DFT results

Crystal; Symmetry; System; lab value; Functional; Remark; Result
B2 neptunium monoarsenide; -; -; NpAs (Fm-3m): volume 24.67 Å³/atom (diffraction); mBEEF; -; volume 20 Å³ per atom
Bi1 O6 Sb1 Sc2; R3; -; -; r2SCAN; -; calculated smallest direct gap 3.610 eV
KHCl2; I4/mcm; -; -; TM; -; calculated smallest direct gap 5.738 eV
Ta2SiSeTe; P3m1; +2% uniaxial strain along [1-100]; -; LDA; -; calculated band gap 0.0 eV
AuPd2CoSn2; P3m1; -; -; HSE06; -; volume 16 Å³ per atom
Be1 Cd1 Hg1 Se3; P3m1; (0001)-plane biaxial strain: +0.5%; -; PBEsol; -; "energy relative to the unstrained cell 0.258 meV/atom; mean in-plane stress, positive in tension 0.413 GPa"
In3 Rh2; P-3m1; -; -; LDA; -; density of states within about 0.2 eV of the Fermi level 0.654 states/eV per atom
Mo1 Se1 Te1; Pm; -; -; rev-vdW-DF2; -; formation energy -0.4 eV per atom
Cd1 Mg1 S2; Amm2; -; -; r2SCAN-L; -; electron effective mass 0.25 electron masses
Mn1 Rb1 Sb1; P4/nmm; -; -; PBEsol+SOC; not the ground state; magnetic moment 1.4 μB per atom
platinum(IV) fluoride; I41md; uniaxial strain ε = -0.75% along [110]; unstrained PtF4 (Fdd2): volume 12.71 Å³/atom (293 K, diffraction); PBEsol; -; volume 13 Å³ per atom
Co1 Ni1 Pd1 Si6; P3m1; -; -; MACE-MPA-0 (machine-learned potential); -; "elastic constant C44 44.50 GPa; Poisson's ratio (Hill average) 0.381; longitudinal speed of sound in a polycrystal 6.651 km/s; transverse speed of sound in a polycrystal 2.914 km/s; elastic Debye temperature 404.6 K"
Co2 Mg3 Y2; Cmmm; -; -; PET-OMat-S (machine-learned potential); without LO-TO splitting; highest zone-center phonon 246 cm⁻¹
Ag6 Cu3 In2; C2/m; -; -; MACE-MPA-0 (machine-learned potential); -; volume 17 Å³ per atom
InAlPAs; P3m1; -3% uniaxial strain along [1-100]; -; HSE06; -; calculated band gap 1.4 eV
Al1 O6 Sb1 Zn2; R3; with the lattice vectors of ScZn2SbO6; -; TASK; -; hole mass (harmonic mean over directions) 2.534 m_e
copper cadmium tin sulphide; Aem2; -; -; r2SCAN; -; density of states within about 0.4 eV of the Fermi level 0.223 states/eV per atom
Au2 Cu1 Sn4; C2/m; +4.5% biaxial strain parallel to (010), zero out-of-plane strain; -; r2SCAN; doubtful; shortest distance from Cu to its first shell of neighbours 2.777 Å
S6 Ti1 V2; P-31m; -; -; r2SCAN+rVV10; -; volume 18 Å³ per atom
palladium ditelluride; P-3m1; (10-10)-plane biaxial strain: -1.5%; -; HSE06; -; "density of states within about 0.2 eV of the Fermi level 0.376 states/eV per atom; mean Fermi velocity 6.861 10⁵ m/s; energy relative to the unstrained cell 3.641 meV/atom; mean in-plane stress, positive in tension -1.522 GPa"
Ge4 Sc1 Ti1 Zr4; P4/m; -; -; SevenNet-l3i5 (machine-learned potential); -; "shear modulus (Hill average) 46.21 GPa; Young's modulus (Hill average) 123.2 GPa; elastic constant C11 179.4 GPa; elastic constant C12 93.82 GPa; elastic constant C13 95.65 GPa; elastic constant C33 174.2 GPa"
Se4 V1 Zn2; I-4; (001)-plane biaxial strain: -1.2%; -; PET-OMat-S (machine-learned potential); -; "energy relative to the unstrained cell 1.060 meV/atom; mean in-plane stress, positive in tension -0.579 GPa"
alpha-diiron trioxide; R-3c; shear strain of +2.25% between the [11-20] and [0001] directions; unstrained Fe2O3 (R-3c): ordered moment 4.22 μB (powder, for Fe, neutron diffraction); PBEsol; -; "density of states within about 0.2 eV of the Fermi level 0.760 states/eV per atom; spin polarisation near the Fermi level -97.39 %; largest spin moment on one atom 0.938 μB"
Al3 As2 Ga1 N1 P1; Cm; -; -; r2SCAN; -; median energy of the optical transitions 5.075 eV